Calculated properties

DFT (PBEsol) gives anatase (TiO₂) ((001) biaxial strain, ε = +3%) a lattice constant a of 3.883 Å, a lattice constant c of 9.178 Å, a density of 3.834 g/cm³, a mean distance to the nearest neighbour of 1.951 Å, a shortest distance from O to its first shell of neighbours of 1.951 Å and a longest distance from O to its first shell of neighbours of 1.971 Å. Measurements on unstrained TiO2 (anatase, I41/amd) find a = 3.78, c = 9.49 Å and a density of 3.9 g/cm³ (specific gravity). DFT (PBEsol) gives monoclinic SnHfZn₄O₈ (P2/m) a hole mass (harmonic mean over directions) of 1.207 m_e. r2SCAN meta-GGA gives Nb2AlC MAX phase (P63/mmc) (at 12 GPa) a density of states within about 0.2 eV of the Fermi level of 0.329 states/eV per atom. DFT (PBEsol) predicts that TiSn3S4Te4 (C2/m) has a volume of 26.6 Å³ per atom. r2SCAN meta-GGA predicts that tetragonal TaAlPb₂O₆ (P4/mmm) ((001) biaxial strain, ε = -1%) (remark: doubtful) has an electron effective mass of 0.43 electron masses. MACE-MPA-0 (machine-learned potential) gives zinc-blende CdSe a volume of 30.3 Å³ per atom. As measured, CdSe (P63mc) has a volume of 28.05 Å³/atom (diffraction). DFT (PBEsol) predicts that MnFe5Ni6 (P4/mmm) has a computed band gap of 0.00 eV. DFT (PBEsol) gives Ni (Fm-3m) (spins alternating (111) planes) a volume of 10.3 Å³ per atom. Experiment gives Ni (Fm-3m) a volume of 10.94 Å³/atom (293 K, diffraction). DFT (PBE) predicts that rhombohedral ordered MgSn₀.₅Ge₀.₅O₃ (R3) has a density of 5.140 g/cm³, a mean distance to the nearest neighbour of 1.977 Å, a lattice constant a of 5.176 Å, a lattice constant c of 14.03 Å and a mean distance from the Sn site to its 6 nearest neighbours of 2.089 Å. r2SCAN meta-GGA gives orthorhombic InCoKF₆ (Imma) a computed gap between filled and empty bands at the mesh's k-points, which can be wider than the band gap (0 if under 0.1 eV) of 1.65 eV. DFT-LDA gives orthorhombic SiWO₄ (Cmmm) (same cell size and shape as SiGeO₄) (remark: without LO-TO splitting) a highest zone-center phonon of 1088 cm⁻¹. GFN1-xTB (tight binding) gives Ga4Al2P3As3 (Cm) a bulk modulus of 61 GPa. DFT (PBE) gives MgCu5S6 (Cm) a formation energy of -0.35 eV per atom. MACE-MPA-0+D3(BJ) (machine-learned potential) gives monoclinic Bi₂Zn₃S₂Cl₈ (C2/m) (-1.5% biaxial strain in (001), no Poisson relaxation) an energy relative to the unstrained cell of 3.056 meV/atom and a mean in-plane stress, positive in tension of -1.432 GPa. DFT (PBE) predicts that scheelite ZrGeO₄ has a density of 5.863 g/cm³, a mean distance to the nearest neighbour of 1.855 Å, a lattice constant a of 4.912 Å, a lattice constant c of 10.70 Å and a mean distance from the Zr site to its 8 nearest neighbours of 2.224 Å. In experiments on it, a = 4.866, c = 10.55 Å. GW (G0W0 from PBE) predicts that Ge2SSe (Pmn21) has a computed band gap of 1.11 eV. When Ge2SSe (alloy, Pnma) is measured, the band gap is 1.38 eV (polarised absorption and photoreflectance). Tersoff (force field) gives GeSi7 (R3m) (-1.5% biaxial strain in the (0001) plane) a volume of 19.9 Å³ per atom. MACE-MPA-0+D3(BJ) (machine-learned potential) gives monoclinic PbSn₂SiO₈ (C2) a formation energy of -1.80 eV per atom. PET-MAD-S 1.6 (machine-learned potential) predicts that tetragonal VInBa₂O₆ (P4/mmm) has a lowest optical phonon at the zone centre (negative if imaginary) of -455.2 cm⁻¹. PBE+U predicts that TbNiO3 (Pnma) has a volume of 11.0 Å³ per atom. rev-vdW-DF2 gives CdZn3S4 (P-43m) a hole mass (harmonic mean over directions) of 0.337 m_e, a shear modulus (Hill average) of 21.92 GPa, a Young's modulus (Hill average) of 59.29 GPa, an elastic constant C11 of 87.21 GPa and an elastic constant C12 of 56.93 GPa. DFT (PBE) predicts that orthorhombic TaAlO₄ (Cmc2₁) (uniaxially strained by -3% along [001]) (remark: doubtful) has a hole mass (harmonic mean over directions) of 1.241 m_e. SevenNet-0+D3(BJ) (machine-learned potential) predicts that monoclinic Ta₂ZrCdO₈ (Cm) has a volume of 13.1 Å³ per atom. r2SCAN+D3(BJ)-ATM gives rhombohedral Mo₂Ta₂O₁₁ (R3̄m) a volume of 15.4 Å³ per atom. DFT (PBEsol) predicts that ThCr2Si2-type Pd₂SrSb₂ ((001) biaxial strain, ε = +0.75%) has a volume of 23.3 Å³ per atom. DFT (PBEsol) predicts that monoclinic ordered Sn₀.₁Ge₀.₈Si₀.₁ (Cm) ((001) biaxial strain, ε = +3%) has a longest distance from Sn to its first shell of neighbours of 2.679 Å and a strain normal to the (001) plane of -1.864 %. GW (G0W0 from PBE) gives tetragonal CsBr₂Cl (P4/mmm) (remark: doubtful: the step to a band edge, which was taken from another method's bands, may not hold here) a computed band gap of 3.64 eV. DFT (PBE) gives tetragonal Sn₂LaKO₆ (P4/mmm) ((110) biaxial strain, ε = +1%) an electron effective mass of 0.19 electron masses. DFT (PBEsol) predicts that cubic AlInO₃ (Pm3̄m) has a Poisson's ratio (Hill average) of 0.302, a longitudinal speed of sound in a polycrystal of 7.058 km/s, a transverse speed of sound in a polycrystal of 3.759 km/s and an elastic Debye temperature of 581.5 K. DFT (PBEsol) gives GdGa (Cmcm) (+0.5% biaxial strain in the (001) plane) a volume of 23.8 Å³ per atom. PET-OMAD-S (machine-learned potential) gives trigonal Zn₂CdTe₃ (P3m1) a volume of 30.0 Å³ per atom. PW91 gives hexagonal ZnS a lowest optical phonon at the zone centre (negative if imaginary) of 67.79 cm⁻¹.